| Crystal | Space group | Case | Method | Remark | Result | expt. |
|---|---|---|---|---|---|---|
| Heusler FeCo2Ga | - | substitutional Ti impurity at the Ga site, 1 in 8 | DFT (PBEsol) | - | density of states within about 0.4 eV of the Fermi level 0.547 states/eV per atom; spin polarisation near the Fermi level -19.04 %; net spin moment of the cell 40.52 μB; largest spin moment on one atom 2.835 μB | - |
| A15 V3Al | - | substitutional As impurity at the Al site, 1 in 8 | hybrid DFT (HSE06) | doubtful: the cells may be in different spin or electronic states, so their differences needn't come from the stated change | density of states within about 0.4 eV of the Fermi level 0.664 states/eV per atom; spin polarisation near the Fermi level -30.48 %; net spin moment of the cell 13.78 μB; largest spin moment on one atom 1.044 μB | - |
| PdIn2 | I4/mcm | - | OFR2 | - | density of states within about 0.4 eV of the Fermi level 0.396 states/eV per atom | - |
| La2GaAl7 | P4mm | Ce substituting for La (next to 12 Al and 4 Ga), 1 in 8 | hybrid DFT (HSE06) | - | density of states within about 0.4 eV of the Fermi level 0.374 states/eV per atom; spin polarisation near the Fermi level 0.53 %; net spin moment of the cell 0.971 μB; largest spin moment on one atom 0.999 μB | - |
| YAg7Al5 | C2 | neutral Ag-on-Al antisite (site 1 of 3), 26-atom cell | MS0 | - | density of states within about 0.4 eV of the Fermi level 0.310 states/eV per atom | - |
| Zr4MoIn3 | P4/mmm | neutral In vacancy (13-fold site), 32-atom cell | r2SCAN+D3(BJ) | - | density of states within about 0.4 eV of the Fermi level 0.592 states/eV per atom | - |
| BaRuAs | P4/nmm | - | DFT (PBEsol) | - | density of states within about 0.4 eV of the Fermi level 0.708 states/eV per atom; shear modulus (Hill average) 19.93 GPa; Young's modulus (Hill average) 49.13 GPa; elastic constant C11 108.0 GPa; elastic constant C12 24.77 GPa; elastic constant C13 12.81 GPa | - |
| hexagonal TiCoSi | P-62m | substitutional Cd impurity at the Co site, 1 in 9 | HSEsol | - | density of states within about 0.4 eV of the Fermi level 0.311 states/eV per atom | - |
| tetragonal EuCo2P2 | I4/mmm | - | DFT (PBEsol) | - | density of states within about 0.4 eV of the Fermi level 1.523 states/eV per atom; spin polarisation near the Fermi level 64.81 %; largest spin moment on one atom 6.583 μB | - |
| tetragonal V3P | I-4 | - | r2SCAN-L | - | density of states within about 0.4 eV of the Fermi level 0.858 states/eV per atom | - |
| monoclinic La2PtGa | P2_1/m | neutral N in an interstitial position, 32-atom cell | DFT (r2SCAN) | - | density of states within about 0.4 eV of the Fermi level 0.818 states/eV per atom | - |
| D019 Fe3Ga | P6_3/mmc | - | DFT (PBEsol) | - | density of states within about 0.4 eV of the Fermi level 0.832 states/eV per atom; spin polarisation near the Fermi level -0.68 %; largest spin moment on one atom 2.163 μB | Fe3Ga (Fm-3m): ordered moment = 2.5 μB (for Fe) |
| CrNbCN | P4/mmm | neutral O interstitial, 32-atom cell | DFT (r2SCAN) | - | density of states within about 0.4 eV of the Fermi level 0.298 states/eV per atom; net spin moment of the cell 0.002 μB; largest spin moment on one atom 2.757 μB | - |
| Ti8Sn | I4/mmm | neutral Ti vacancy (next to 2 Sn and 10 Ti), 27-atom cell | hybrid DFT (HSE06) | - | density of states within about 0.4 eV of the Fermi level 0.736 states/eV per atom | - |
| tetragonal Cu3AsSe4 | I-42m | substitutional vanadium impurity at the Cu site (site 2 of 2), 16.7% V | DFT (PBEsol) | doubtful: the average over energy may be far from the value at the Fermi level itself, and can even change the other way | density of states within about 0.4 eV of the Fermi level 0.368 states/eV per atom | - |
| V | Im-3m | - | hybrid DFT (HSE06) | - | density of states within about 0.4 eV of the Fermi level 1.301 states/eV per atom | - |
| trigonal Y3NiIn3Si2 | P31m | neutral Si self-interstitial, 27-atom cell | DFT (PBEsol) | - | density of states within about 0.4 eV of the Fermi level 0.473 states/eV per atom | - |
| rocksalt YP | - | substitutional Te impurity at the P site, 1 in 16 | MS-PBEl | - | density of states within about 0.4 eV of the Fermi level 0.113 states/eV per atom | - |
| hcp Co | P63/mmc | - | r2SCAN+rVV10 | - | density of states within about 0.4 eV of the Fermi level 0.818 states/eV per atom; spin polarisation near the Fermi level -66.94 %; largest spin moment on one atom 1.792 μB | ordered moment = 1.72 μB (for Co, 0 K, neutron diffraction) |
| monoclinic Ta3MoN4 | P2/m | substitutional B impurity at the N site (next to 1 Mo and 5 Ta), 1 in 16 | DFT (PBEsol) | - | density of states within about 0.4 eV of the Fermi level 0.314 states/eV per atom | - |
| trigonal TiMo2Se6 | P3m1 | - | r2SCAN+rVV10+SOC | - | density of states within about 0.4 eV of the Fermi level 0.189 states/eV per atom | - |
| tetragonal Mg2Rh2Si | P4/mbm | neutral Mg antisite on the Si site, 40-atom cell | BEEF-vdW | - | density of states within about 0.4 eV of the Fermi level 0.365 states/eV per atom | - |
| orthorhombic perovskite CaVO3 | - | substitutional Cl impurity at the O site (5-fold site), 8.33% Cl | DFT (r2SCAN) | - | density of states within about 0.4 eV of the Fermi level 0.202 states/eV per atom; spin polarisation near the Fermi level 97.68 %; net spin moment of the cell 5 μB | - |
| trigonal PtAgBi2 | P-3m1 | substitutional Mg impurity at the Bi site, 1 in 18 | r2SCAN+SOC | - | density of states within about 0.4 eV of the Fermi level 0.365 states/eV per atom | - |